{"formula": "Co3 Pd1 Rh1", "sg": "Cmmm", "xc": "BEEF-vdW", "computed band-gap energy [eV]": 0.00}
{"formula": "Cu2 Ga1 In1 Ti2", "sg": "P-6m2", "xc": "HSE06 hybrid DFT", "computed band-gap energy [eV]": 0.00}
{"formula": "Nb1 Si2 Ti1", "sg": "Pmc21", "xc": "vdW-DF3-opt1", "computed band-gap energy [eV]": 0.00}
{"formula": "ordered Ta0.5Nb0.5C", "sg": "Pmmn", "xc": "HSE12s+SOC", "computed band-gap energy [eV]": 0.00}
{"formula": "In2 Ni3 Sn1", "sg": "R32", "xc": "HSE06 hybrid DFT", "computed band-gap energy [eV]": 0.00}
{"formula": "Ge1 O6 Pt2", "sg": "C2/m", "xc": "HSE06 hybrid DFT", "computed band-gap energy [eV]": 3.24}
{"formula": "Ag2 Lu1 Y3", "sg": "P4/mmm", "xc": "rSCAN", "computed band-gap energy [eV]": 0.00}
{"formula": "Al2 Ca1 Se4", "sg": "I-42m", "xc": "GGA-PBEsol", "computed band-gap energy [eV]": 1.62}
{"formula": "Al1 In1 P1 Sb1", "sg": "Pmm2", "xc": "HSE06 hybrid DFT", "computed band-gap energy [eV]": 0.87}
{"formula": "Ag1 Au2 Zn4", "sg": "R-3m", "xc": "DFT-LDA", "computed band-gap energy [eV]": 0.00}
{"formula": "Br2 Fr3 H1", "sg": "P-3m1", "xc": "PBE0+SOC", "computed band-gap energy [eV]": 4.18}
{"formula": "In1 Pt2 Si2", "sg": "C2/m", "xc": "rev-vdW-DF2", "computed band-gap energy [eV]": 0.00}
{"formula": "cubic CdTe", "case": "+2% (111) biaxial strain, out-of-plane dimension fixed", "xc": "GLLB-SC", "computed band-gap energy [eV]": 1.10, "expt.": "unstrained CdTe (zincblende, F-43m): band gap = 1.56 eV (300 K)"}
{"formula": "Ba1 Mo1 O4", "sg": "P21/m", "xc": "r2SCAN meta-GGA", "computed band-gap energy [eV]": 4.50, "expt.": "Ba1 Mo1 O4 (I41/a): optical gap = 4.43 eV (at an unstated temperature, by optical absorption, on a single crystal)"}
{"formula": "SnWMoS6", "sg": "Cm", "xc": "HSE06+D3(BJ)", "computed band-gap energy [eV]": 0.93}
{"formula": "Cu1 Se3 Sr1 Y1", "sg": "Cmcm", "xc": "HLE16", "computed band-gap energy [eV]": 1.89}
{"formula": "In1 Pd2 Sr1", "sg": "P63/mmc", "xc": "r2SCAN meta-GGA", "computed band-gap energy [eV]": 0.00}
{"formula": "NiRh4Al5", "sg": "P4/m", "xc": "HSE12s+SOC", "computed band-gap energy [eV]": 0.00}
{"formula": "Mg6Hf2ZrIn3", "sg": "C2/m", "xc": "r2SCAN+rVV10", "computed band-gap energy [eV]": 0.00}
{"formula": "NbMo4", "sg": "R-3m", "case": "on the lattice of VMo4", "xc": "HSE06 hybrid DFT", "computed band-gap energy [eV]": 0.00}
{"formula": "GaBNP", "sg": "Pmc21", "case": "-3.6% uniaxial strain along [100]", "xc": "GW (G₀W₀@r2SCAN)", "computed band-gap energy [eV]": 1.17}
{"formula": "NiW3B4", "sg": "Cm", "case": "+5.4% shear strain between [100] and [010]", "xc": "GGA-PBEsol", "computed band-gap energy [eV]": 0.00}
{"formula": "Ruddlesden-Popper Ba2SnO4", "sg": "I4/mmm", "case": "+2% [110] uniaxial strain, lateral dimensions fixed", "xc": "AM05", "computed band-gap energy [eV]": 2.67}
{"formula": "Al3 Ni1 Pd2 Rh3 Zn3", "sg": "Imm2", "xc": "HISS", "computed band-gap energy [eV]": 0.00}